We ran PW91 on cubic In1 Mo4 Se8 in F$\bar{4}$3m, no. 216 and found that its calculated electronic band gap is 0.00 eV.
When 3C-SiC (-1.5% uniaxial strain parallel to [001]) is calculated with vdW-DF-cx, the directionally averaged hole effective mass (harmonic mean) is 0.500 m₀, the E$_{strain}$ is 2.345 meV atom⁻¹ and the σ (uniaxial, tension positive) is -4.641 GPa. When unstrained SiC (3C, F-43m) is measured, the hole mass is 0.45 m_e.
When Hf3Ta3C4Ge2 in P3m1 is calculated with rev-vdW-DF2, the volume per atom is 17.2 A^3/atom.
We ran MACE-MPA-0 (machine-learned potential) on tetragonal Ba2 O6 Pb1 Zr1 in P4/mmm, no. 123 and found that its G$_H$ is 67.10 GPa, its Hill Young's modulus E$_H$ is 170.7 GPa, its C$_{11}$ is 213.8 GPa, its C$_{12}$ is 89.29 GPa, its C$_{13}$ is 70.44 GPa and its C$_{33}$ is 232.7 GPa.
When orthorhombic Ru5 Si3 in Pbam, no. 55 (-1.2% uniaxial strain parallel to [001]) is calculated with DFT (PBE), the N(E) within ~0.4 eV of E$_F$ is 0.698 states/eV per atom.
We ran DFT (PBEsol) on orthorhombic Cr1 Nb1 S4 in Cmmm, no. 65 (opposite spins on successive (001) layers) and found that its N(E) within ~0.4 eV of E$_F$ is 0.490 states/eV per atom, its maximum local spin moment is 2.007 μ_B and its energy difference ΔE relative to the ferromagnetically initialised solution is -29.31 meV per Cr atom.
We ran vdW-DF-cx on trigonal S2 Se2 V1 W1 in P3m1, no. 156 ((0001) plane strained biaxially by -2%) and found that its net magnetization is 0.13 μ_B/atom.
We ran DFT (PBE) on trigonal Al2 Ga1 N3 in P3m1, no. 156 (applied [11$\bar{2}$0]–[1$\bar{1}$00] shear of +1.5%) and found that its calculated minimum vertical band gap is 2.694 eV. In experiments on Al2 Ga1 N3 (alloy, P63mc), the band gap is 4.87 eV (film, optical transmittance and reflectance).